compound, symmetry, case, experimental value, functional, remark, result
CsRbLiInCl6, F-43m, -, -, GGA-PBE, -, theoretical band gap 3.0 eV
MnSe, C2/m, "Cl substituting for Se, under +2% of biaxial strain in the (11-20) plane, 1 in 18", -, GGA-PBEsol, doubtful, net spin moment of the cell 0.001 μB; largest spin moment on one atom 4.066 μB
Cu, Fm-3m, "(110) surface, 5.0 Å film", "work function = 4.7 eV (fcc, (110) face)", GGA-PBE, -, work function 4.2 eV
ScAlO3 perovskite, Pnma, "(001)-oriented surface, 7.5 Å thick film", -, LDA, -, ionization potential 6.8 eV
Na3OCl, Pm-3m, -, "a = 4.492 Å (295 K, powder X-ray diffraction)", r²SCAN, -, lattice constant a 4.457 Å
YSc4N5, C2/m, "(100)-oriented surface, 9.3 Å thick film", -, GGA-PBE, -, electron affinity 3.1 eV
W4Se5Te3, Pm, -, -, PBE0, -, theoretical widest gap near the Fermi level 2.030 eV; theoretical gap between filled and empty levels 2.030 eV
NaFeAs, P4/nmm, "(100)-oriented surface, 9.8 Å thick film", -, LDA, doubtful: it includes the strain energy of another functional's geometry, surface energy 1.2 J/m2
VCrF6, R-3, -, -, rSCAN, -, largest spin moment on one atom 2.437 μB
Zr2CS MAX phase, P63/mmc, "Se substituting for S, 1 in 8", -, LDA, doubtful: it includes the strain energy of another functional's geometry, substitution energy 0.9 eV
TaNbO5, Pmn2_1, "(100)-oriented surface, 9.6 Å thick film", -, GGA-PBEsol, -, electron affinity 4.1 eV
AlInPAs, Pm, -, -, HSE, doubtful: it includes the strain energy of another functional's geometry, energy of mixing from In2PAs and Al2PAs in the R3m structure 9.928 meV/atom